Simulation summary

Calculations on Cr₂NiO₄ (Imma, no. 74) with r²SCAN+U yield a volume of 10.3 Å³ per atom. When Cr2NiO4 (I41/amd) is measured, the volume is 10.22 Å³/atom (200 K, diffraction).
Calculations on NaSbO3 (Fd-3m) with DFT (PBEsol) yield a volume of 13.6 Å³ per atom. As measured, it has a volume of 13.27 Å³/atom (diffraction).
With hybrid DFT (HSE06), we obtain for Ba2PdBr2 (P-3m1) a calculated band gap of 1.99 eV.
With DFT (r2SCAN), we obtain for Al₉Zn₈La₂ (R3̄m, no. 166) a net moment of 0.00 μB per atom.
With DFT (r2SCAN), we obtain for NiMn₃C (Pm3̄m, no. 221) a volume of 11.8 Å³ per atom.
With DFT (r2SCAN), we obtain for LuAuO2 (P63/mmc) an electronic permittivity by r2SCAN of 5.51.
With r²SCAN+rVV10, we obtain for hexagonal NiSrO₃ (P6₃/mmc, no. 194) a density of 5.52 g/cm³, an energy above competing phases of 15 meV/atom and a cohesive energy of 5.08 eV/atom.
Calculations on LiH₂PO₄ (Pc, no. 7) with r²SCAN+D4 yield a net moment of 0.00 μB per atom.
With r²SCAN+rVV10, we obtain for vacancy-ordered double perovskite SnK₂I₆ (Fm3̄m, no. 225) a volume of 41.9 Å³ per atom.
With r²SCAN+U, we obtain for CsTlNiF6 (F-43m) a density of 5.61 g/cm³.
With r²SCAN+U, we obtain for Li3MnF7 (R3m) (remark: the magnetic order is undecided) a net moment of 0.00 μB per atom.
With DFT (r2SCAN), we obtain for NiMn2FeO6 (R3) a largest atomic moment of 3.85 μB and a magnetisation of 1.66 T.